Within B3PW91, B2PAs (Pmc21, orthorhombic) is found to have a calculated electronic band gap of 2.06 eV. Within OFR2, W2SiC (Imm2) is found to have a DOS near EF (about ±0.2 eV) of 0.248 states/eV per atom and a Fermi-surface average of vF of 4.510 10⁵ m/s. Ca4AlGa3O10 (Fmm2, orthorhombic) was studied in r²SCAN, where its min. optical phonon freq. at Γ (imag. as negative) equals 129.2 cm⁻¹, its mean high-frequency relative permittivity equals 3.484 and its isotropically averaged refractive index n(λ → ∞) equals 1.867. Within rVV10, ZrTaSnS6 (P3m1, trigonal) (in the ZrTaSnSe6 lattice) is found to have a min. optical phonon freq. at Γ (imag. as negative) of 11.49 cm⁻¹. BaSrPdGa (R3m) was studied in PET-OMAD-S (machine-learned potential), where its heat of formation equals -0.51 eV atom⁻¹. Measurements on NaNO3 (R-3c) find a volume of 12.48 Å³/atom (293 K, diffraction). Within r²SCAN, nitratine (NaNO3) (R-3c) is found to have a volume per atom of 12.1 Å³ per atom. Within HSE06, Mg3BN3 (P4/mmm, tetragonal) (remark: doubtful) is found to have a direction-averaged hole mass mh (harmonic mean) of 0.975 m0. BSi2As (I-42d, tetragonal) was studied in r²SCAN+SOC (remark: doubtful: the gap is so narrow that the bands may be inverted), where its direction-averaged hole mass mh (harmonic mean) equals 0.256 m0. Within r²SCAN, Sc2MoB6 (P6/mmm) is found to have a heat of formation of -0.85 eV atom⁻¹. Within PBEsol, Cd3Au3Ag2 (C2/m) is found to have a DOS near EF (about ±0.4 eV) of 0.277 states/eV per atom, a polycrystalline shear modulus in the Voigt-Reuss-Hill approximation of 21.56 GPa, a Hill Young's modulus EH of 60.98 GPa, a highest Gamma-point phonon wavenumber of the calculated cell of 164.5 cm⁻¹, a VRH Poisson's ratio of 0.414 and a vL (polycrystal) of 3.319 km/s. Within PET-OMAD-S (machine-learned potential), zircon-type TiSiO4 is found to have a bulk modulus of 228 GPa. AgCuHgGeS4 (I-4, tetragonal) was studied in PET-OMat-S (machine-learned potential), where its volume per atom equals 22.0 Å³ per atom. ZrAgGa (C2/m) was studied in HSE06, where its volume per atom equals 18.5 Å³ per atom. Within r²SCAN, Y4Co2Pt2BC (I4/mmm) is found to have a calculated electronic band gap of 0.00 eV. Within rVV10+U, Cu2AlBSe4 (I-4, tetragonal) is found to have a volume per atom of 20.2 Å³ per atom. Within PBEsol, BaThF6 (Fm-3m, cubic) (remark: without LO-TO splitting) is found to have a top zone-centre optical mode of 548 cm⁻¹. Ti4Ru (I4/m) was studied in r²SCAN, where its min. optical phonon freq. at Γ (imag. as negative) equals 111.3 cm⁻¹. Ra2YAsO6 (Fm-3m, cubic) was studied in PET-MAD-S 1.6 (machine-learned potential) (remark: without LO-TO splitting), where its top zone-centre optical mode equals 586 cm⁻¹. RuCuP (F-43m, cubic) was studied in PBEsol, where its elastic Debye temperature θD equals 407.8 K. Within r²SCAN, IrNi5 (Cmmm, orthorhombic) (ε_biax = -1.5% in the (010) plane) is found to have a lattice constant a of 3.522 angstrom, a unit-cell parameter b of 10.84 angstrom, a lattice constant c of 3.501 angstrom, a ρ of 12.07 g cm⁻³, a mean distance to the closest neighbouring atom of 2.473 angstrom and a shortest Ni–neighbor distance in the first coordination shell of 2.461 angstrom. Ga2Al2N3P (Cmm2, orthorhombic) was studied in LDA, where its heat of formation equals -0.79 eV atom⁻¹. Within PBEsol, KNa2As (Fm-3m, cubic) is found to have an elastic stiffness constant C44 of 16.82 GPa, a VRH Poisson's ratio of 0.243, a vL (polycrystal) of 3.933 km/s, a transverse acoustic velocity vT in polycrystalline form of 2.291 km/s and an elastic Debye temperature θD of 260.3 K. Within HSE03, Pb2SiGe3 (P3m1) is found to have a volume per atom of 28.2 Å³ per atom. Within LDA, CaLaAsTe (R3m) is found to have a direction-averaged hole mass mh (harmonic mean) of 0.505 m0. ZrSn2S3Se3 (P3m1, trigonal) (uniaxial strain ∥ [11-20]: +0.75%) was studied in r²SCAN+D3(BJ), where its lattice constant a equals 3.740 angstrom, its lattice constant c equals 18.14 angstrom, its ρ equals 4.978 g cm⁻³, its mean distance to the closest neighbouring atom equals 2.615 angstrom, its shortest Sn–neighbor distance in the first coordination shell equals 2.590 angstrom and its longest Sn bond length in the first coordination shell equals 2.690 angstrom. PtSSe (C2/m) (-1.2% biaxial strain in the (100) plane) was studied in optPBE-vdW, where its E_strained − E_unstrained equals 3.524 meV per atom and its average in-plane stress (tensile positive) equals -2.055 GPa. In the lab, ScCuO2 (phase not stated) shows an optical gap of 3.3 eV. ScCuO2 (C2/m, monoclinic) was studied in GW (G₀W₀@r²SCAN), where its calculated electronic band gap equals 3.43 eV. SnGe5 (P3m1) was studied in PBEsol, where its DOS near EF (about ±0.2 eV) equals 0.057 states/eV per atom. Within r²SCAN+D3(BJ), Na2WO2F4 (C2/m, monoclinic) (remark: doubtful) is found to have a direction-averaged hole mass mh (harmonic mean) of 2.975 m0. ordered Hf0.5Ti0.5O2 (I41md, tetragonal) was studied in r²SCAN+D3(BJ)-ATM (remark: without LO-TO splitting), where its top zone-centre optical mode equals 819 cm⁻¹. Within HSE06, MgIn2SnAs4 (I-42m, tetragonal) is found to have a calculated Eg^dir of 0.845 eV. Within PBEsol, CaBiAsO6 (P312, trigonal) (ε_biax = -1% in the (11-20) plane) is found to have a static εr of 12.1.